According to MACE-MPA-0 (machine-learned potential), InNi₉Sb₂ (space group P3̄m1) has a volume of 12.9 A^3/atom.
At the PBEsol level, Ga₂Fr₂P₂O (space group C2/m) shows a volume of 25.1 A^3/atom.
According to AM05, InAuY (space group P6̄2m) has a volume of 22.2 A^3/atom. Measurements on InAuY (P-62m) find a volume of 22.24 Å³/atom (diffraction).
At the r²SCAN+D3(BJ) level, Sc₂Cu₂STe₃ (space group C2) (under biaxial strain of +1.5% in the (100) plane) shows a volume of 23.2 A^3/atom.